HfGeSi₂O₈ (space group Immm, No. 71) by LAK => volume 9.5 Å³ per atom
ordered In₀.₆Ga₀.₄P (space group I-4m2, No. 119) by DFT-LDA => volume 23.0 Å³ per atom
KLuS₂ (space group R-3m, No. 166), at 1 GPa by GGA-PBEsol => harmonic average of the effective mass of holes over crystal directions 0.458 m₀
B1 LuN by GGA-PBEsol (remark: without LO-TO splitting) => highest Γ-point phonon frequency 236 1/cm; vs experiment: LuN (Fm-3m): highest zone-centre phonon = 273 cm⁻¹ (film, far-infrared FTIR)
InB₃N₂As₂ (space group R3m, No. 160), at 8 GPa by DFT-LDA => volume 11.4 Å³ per atom
Ti₃IrSi₄ (space group Pm, No. 6), -0.5% biaxial strain in the (001) plane by GGA-PBE => density of states within about 0.2 eV of the Fermi energy 0.563 states/eV per atom, strain-induced change in total energy 0.542 meV per atom, average of the two in-plane principal stresses (tension taken as positive) -1.161 GPa
Ca3NiReSe7 (space group I4mm) by PET-OMat-S (machine-learned potential) (remark: without LO-TO splitting) => highest Γ-point phonon frequency 236 1/cm
ordered In₀.₅Ga₀.₅Se₀.₅Te₀.₅, ultrathin sheet, +2.4% biaxial strain in its plane by AM05 => harmonic average of the effective mass of holes over crystal directions 0.223 m₀, strain-induced change in total energy 7.744 meV per atom, mean in-plane stress (σxx + σyy)/2 (negative in compression) 1.362 N/m
cubic BaSnO₃ (space group Pm-3m, No. 221) by rigid-ion Morse (force field) => softest optical mode frequency at q = 0 (negative if unstable) 140.4 1/cm
Sb2Se2Te, sheet, +0.75% biaxial strain in its plane by HSE06+D3(BJ) => calculated minimum direct band gap 1.246 eV
NbTe2, sheet by DFT-LDA => work function 5.30 eV
Hf4ZnSn (space group C2/m), +1.5% biaxial strain in the (001) plane by revPBE => calculated band gap 0.00 eV
MgY₂Fe₂ (space group P4/mbm, No. 127) by GGA-PBE => lattice parameter a 7.244 Å, c lattice constant 4.030 Å
ordered K₀.₂₅Cs₀.₇₅Br₀.₂₅I₀.₂₅Cl₀.₅ (space group P4/mmm, No. 123), +1.5% shear strain between [001] and [100] by GGA-PBEsol (remark: doubtful) => harmonic average of the effective mass of holes over crystal directions 1.024 m₀
Sr₂WO₄ (space group I4/mmm, No. 139) by LAK => calculated band gap 0.00 eV
In₄GaAlAs₆ (space group Cm, No. 8) by MACE-MPA-0 (machine-learned potential) => formation enthalpy -0.28 eV atom⁻¹
famatinite-type Cu₃AsSe₄ by GGA-PBEsol => volume 21.1 Å³ per atom
In3Na5O4 (space group Pm) by SevenNet-l3i5 (machine-learned potential) => softest optical mode frequency at q = 0 (negative if unstable) -38.52 1/cm
Ru₅Pt₃ (space group P-6m2, No. 187), +1.6% biaxial strain in the (0001) plane by MACE-MPA-0 (machine-learned potential) => volume 14.8 Å³ per atom
alpha-Al₂O₃ (space group R-3c, No. 167) by GGA-PBEsol => total-energy difference E − E_C2/m -38.69 meV per atom
RuCo₂NiSi₈ (space group P2/m, No. 10) by GGA-PBEsol => density of states within about 0.4 eV of the Fermi energy 0.338 states/eV per atom
GeSi₂N₄ (space group Cc, No. 9), -3% biaxial strain in the (001) plane by MACE-MPA-0 (machine-learned potential) => volume 9.9 Å³ per atom
NaBiTe2 (space group P4/mmm) by GGA-PBEsol => mean Fermi speed 3.499 10⁵ m/s
PdNiSi₂ (space group P2₁/m, No. 11), +0.5% biaxial strain in the (001) plane by WC => density of states within about 0.2 eV of the Fermi energy 0.315 states/eV per atom
ordered Sc₀.₅Al₀.₅N (space group R-3m, No. 166), +2% biaxial strain in the (11-20) plane, other dimensions held by vdW-DF-cx => calculated minimum direct band gap 2.589 eV
HfCrN₂ (space group P3m1, No. 156) by GGA-PBEsol => theoretical density 8.721 g/cc, ⟨dNN⟩ 1.980 Å, lattice parameter a 3.322 Å, c lattice constant 5.150 Å, mean bond length between the Cr site and its 4 nearest neighbours 1.950 Å
SrSbSe2F, sheet by r²SCAN => ionization potential (IP) 4.78 eV
ordered MoS₁.₇₅Se₀.₂₅ (space group Pm, No. 6), -4.5% biaxial strain in the (001) plane by PET-MAD-S 1.6+D3(BJ) (machine-learned potential) => volume 16.9 Å³ per atom
MoTe₂, ultrathin sheet by GGA-PBEsol => lattice parameter a 3.483 Å, ⟨dNN⟩ 2.700 Å, thickness between the outermost atoms 3.605 Å, shortest Mo nearest-neighbour distance 2.700 Å, maximum first-shell Mo–neighbour separation r_max 2.700 Å
Mn₃Co₅ (space group Im-3m, No. 229) by PET-OMat-S (machine-learned potential) => volume 11.6 Å³ per atom
Pd₃Ru (space group Pm-3m, No. 221) by GGA-PBEsol => longitudinal wave velocity of the polycrystalline aggregate 5.478 km/s, aggregate shear-wave velocity VS 2.827 km/s, θD^el 389.1 K
RuIr (space group P-6m2, No. 187), -0.5% biaxial strain in the (10-10) plane by WC => density of states within about 0.2 eV of the Fermi energy 0.844 states/eV per atom, mean Fermi speed 5.704 10⁵ m/s